1. D022 vanadium trialuminide in I4/mmm, no. 139, r2SCAN-optimized geometry: LAK a-axis ρ₀λ figure of merit in the constant-mean-free-path approximation 120 ×10⁻¹⁶ Ω m², (ρ₀λ)_c, constant mean free path 65.2 ×10⁻¹⁶ Ω m², product of bulk resistivity and electron mean free path ρ$_{0λ}$ (constant λ, conductivity averaged over directions) 93.8 ×10⁻¹⁶ Ω m²
2. CHCCHCCCHCO* → CHCCHCCCH* + CO* on Ru(10$\bar{1}$1): RPBE//rev-vdW-DF2 reaction barrier measured from the adsorbed reactant 0.92 eV
3. ZnO (space group P63mc) doped with 2.6×10²¹ cm⁻³ Nb (6.25% of the Zn sublattice), non-SOC calculation, ordered array of neutral impurities, host at its undoped r2SCAN lattice constants: LAK on r2SCAN geometries (remark: the same calculation in HSE06 missed its lab check) electron optical mass 0.599 m₀, Drude plasma frequency 2.47 eV
4. AlN(10-10), with one F on each top Al and one H on each top N, after replacing 4.3 N per nm² by 3 F each, 0.93 nm² supercell: r2SCAN+rVV10 (remark: a rebuilt layer, which a real surface needn't reach) mean Bader charge before the modification, lifted surface Al bonded to 2 F of the added atoms 2.51 e, mean Bader charge after the modification, lifted surface Al bonded to 2 F of the added atoms 2.62 e, ⟨d(Al–N)⟩ before modification (unbroken back bonds, lifted surface Al bound to 2 added F) 1.883 Å, average post-modification Al–N bond distance over the unbroken backbonds of lifted surface Al coordinated to 2 added F 1.955 Å
5. gas-phase reaction LaCl2I → LaCl2 + I: ωB97M-V//PBE0-D3(BJ) (remark: not checked against measurements) bond dissociation energy at 298 K (as an enthalpy) 374.5 kJ/mol, ΔG$_{rxn}$ at 298 K and 1 bar 339 kJ/mol, ΔG$_{rxn}$ at 500 K and 1 bar 314 kJ/mol, ΔG$_{rxn}$ at 700 K and 1 bar 288 kJ/mol
6. *HCHO → *CH$_2$ + *O on NbSi$_2$(10$\bar{1}$2) (Si-terminated): harmonic transition-state theory on optB88-vdW//rev-vdW-DF2 (remark: the same calculation in rev-vdW-DF2 missed its lab check on barriers; the surface itself rearranges) log10(k$_1$/s⁻¹), forward step, T = 200 °C 4.8, log10(k$_1$/s⁻¹), forward step, T = 300 °C 6.3, log10(k$_1$/s⁻¹), forward step, T = 400 °C 7.4, log10 k$_b$ (s⁻¹ per site, unit coverages) at 300 °C -7.0, log10 of the reactive sticking coefficient at 300 °C 0.0
7. purple plague (AuAl$_2$): DFT (PBEsol) (remark: not checked against measurements) Fermi surface area (both spin channels included) 30.3 Å⁻², ⟨v$_F$⟩ 12.0 ×10⁵ m/s, density of states at the Fermi level 0.303 states/(eV atom)
8. vacuum-separated Hf$_{0.5}$Zr$_{0.5}$O$_2$ (010) slab containing 6 cation layers and constructed from the monoclinic structure (space group P21/c), 2×1 slab model, Hf and Zr on alternating atomic planes, nothing adsorbed: r2SCAN+rVV10 (remark: not checked against measurements) distance between cation planes 1 and 2, counting inward from the surface (average of top and bottom faces) 2.396 Å, distance between cation planes 2 and 3, counting inward from the surface (average of top and bottom faces) 2.656 Å, distance between cation planes 3 and 4, counting inward from the surface (average of top and bottom faces) 2.586 Å
9. bare W(110), reaction HfCp(NMe2)3 → Hf(C5H5)(NMe2)2* + NMe2* (HfCp(NMe2)3 = (cyclopentadienyl)tris(dimethylamido)hafnium) at a full inhibitor layer of ethanethiol (bound by EtSH → C2H5S* + ½ H2; 6.1 per nm²), 1.48 nm² cell, gas at 10 Pa: transition-state theory on optB88-vdW//r2SCAN+rVV10 (remark: not checked against measurements; from a constrained structure, not a true saddle; with estimated vibrations) log k (base 10, k in s⁻¹) for the surface reaction from the adsorbed state at 250 °C -45.9
10. CH4 adsorbed on Ni(111): detailed balance with unit sticking on rev-vdW-DF2 (remark: this method missed its lab check on binding energies) log₁₀ of the desorption rate coefficient in s⁻¹ at 200 °C 11.5, log₁₀ of the desorption rate coefficient in s⁻¹ at 300 °C 11.5, log₁₀ of the desorption rate coefficient in s⁻¹ at 400 °C 11.5
11. LaOs2Si2 in I4/mmm: TASK (remark: not checked against measurements) Fermi surface area (both spin channels included) 19.1 Å⁻², ⟨v$_F$⟩ 6.19 ×10⁵ m/s, density of states at the Fermi level 0.384 states/(eV atom)
12. Cu3Au-type TiZn$_3$: rev-vdW-DF2 cell volume per atom 14.8 Å³ per atom [measured: volume = 15.20 Å³/atom (diffraction)]